DFT results

Task: estimate the HSE06 result for FeSi-type OsSi.
Answer: calculated smallest direct gap 1.19 eV
Measurements on OsSi (P213) find a band gap of 0.34 eV (direct).

Task: estimate the HSE06 result for AgBiP2S6 (P312).
Answer: calculated smallest direct gap 2.75 eV, theoretical density 3.49 g/cc and formation energy ΔEcp relative to the most competing phases -12 meV/atom
In experiments on AgBiP2S6 (P-1), the band gap is 1.7 eV (powder, 295 K, diffuse reflectance).

Q: What does HSE06 give for Nb2Pd3S8 (#55)?
A: The calculated smallest direct gap is 1.37 eV.

Q: What does HSE06 give for SbAsP2 (Cm)?
A: The calculated smallest direct gap is 0.61 eV.

Task: estimate the HSE06 result for WOBr2Cl2 (#12).
Answer: calculated smallest direct gap 1.92 eV

Task: estimate the HSE06 result for Na4H3(OH) (#160).
Answer: calculated smallest direct gap 5.29 eV

Q: What does HSE06+D3 give for LiTlSe (#62)?
A: The calculated smallest direct gap is 1.70 eV, the theoretical density is 7.50 g/cc and the formation energy ΔEcp relative to the most competing phases is 34 meV/atom.

Q: What does HSE06 give for Na3SbS4 (I-43m)?
A: The calculated smallest direct gap is 3.10 eV.

Q: What does HSE06 give for Cs2ZrI3Cl3 (#160)?
A: The calculated smallest direct gap is 3.02 eV.

Task: estimate the HSE06 result for BeO (F-43m).
Answer: calculated smallest direct gap 9.52 eV
Experiment gives BeO (P63mc) a band gap of 10.5 eV (300 K, average over anisotropy).

Task: estimate the HSE06 result for BeZrN2 (#156).
Answer: calculated smallest direct gap 3.61 eV

Q: What does HSE06 give for VNCl4 (#2)?
A: The calculated smallest direct gap is 2.75 eV.

Task: estimate the HSE06 result for K4BeAs2 (#166).
Answer: calculated smallest direct gap 1.57 eV

Q: What does HSE06 give for WB2Se2S2 (#156)?
A: The calculated smallest direct gap is 2.76 eV.

Task: estimate the HSE06 result for alpha-PbBiVO5.
Answer: calculated smallest direct gap 4.06 eV

Task: estimate the r2SCAN+rVV10 result for hexagonal GeSb2Te4 (#166).
Answer: calculated smallest direct gap 0.37 eV

Task: estimate the HSE06 result for TaNbSe2Cl2 (P3m1).
Answer: calculated smallest direct gap 1.80 eV

Q: What does HSE06+D3 give for ScI3 (#148)?
A: The calculated smallest direct gap is 3.23 eV and the theoretical density is 4.96 g/cc.
Experiment gives it a density of 4.7 g/cm³.

Task: estimate the HSE06 result for La2ZnO4 (#139).
Answer: calculated smallest direct gap 2.99 eV

Q: What does HSE06 give for Zn2(Se2O4)(SeO3) (Cm)?
A: The calculated smallest direct gap is 3.75 eV.

Q: What does HSE06 give for Rb2SnO3 (#36)?
A: The calculated smallest direct gap is 3.85 eV.

Q: What does HSE06+D3 give for HgBr (#139)?
A: The calculated smallest direct gap is 3.49 eV, the theoretical density is 7.86 g/cc and the formation energy ΔEcp relative to the most competing phases is -76 meV/atom.
As measured, it has a density of 7.51 g/cm³.

Q: What does HSE06 give for LiLuCl4 (I41/a)?
A: The calculated smallest direct gap is 6.29 eV.

Task: estimate the HSE06 result for CuGaBr4 (#112).
Answer: calculated smallest direct gap 3.34 eV

Task: estimate the HSE06 result for LuAlTeO6 (#149).
Answer: calculated smallest direct gap 5.55 eV

Q: What does HSE06 give for KAcO2 (#166)?
A: The calculated smallest direct gap is 5.01 eV, the theoretical density is 6.14 g/cc and the formation energy ΔEcp relative to the most competing phases is -95 meV/atom.

Q: What does HSE06 give for MgMn2As2 (#164)?
A: The calculated smallest direct gap is 1.83 eV.

Task: estimate the r2SCAN+rVV10 result for Cs4AuBi3 (#5) (NM calculation).
Answer: calculated smallest direct gap 0.37 eV

Task: estimate the HSE06 result for SnSiO4 (#13).
Answer: calculated smallest direct gap 4.66 eV

Task: estimate the HSE06 result for Mg2MoTe2Cl4 (#156).
Answer: calculated smallest direct gap 1.38 eV

Q: What does HSE06 give for Ag2Te3 (#43)?
A: The calculated smallest direct gap is 0.70 eV.

Task: estimate the HSE06 result for ErSc3O6 (#206) (remark: 4f levels left out).
Answer: calculated smallest direct gap 5.51 eV